compound; theory; Hill-averaged shear modulus GH [GPa]; modulus of elasticity (Hill average) [GPa]; C11 [GPa]; C12 [GPa]; C13 [GPa]; C33 [GPa]; lab value
Te-I; PBE+D3; 20.81; 51.01; 47.24; 11.34; 26.16; 74.04; shear modulus 16 GPa (trigonal), Young's modulus 41.2 GPa (A8), C11 32.8 GPa (trigonal, adiabatic), C12 8.45 GPa (single crystal), C13 25 GPa (trigonal, adiabatic), C33 70.8 GPa (trigonal, single crystal, 298 K)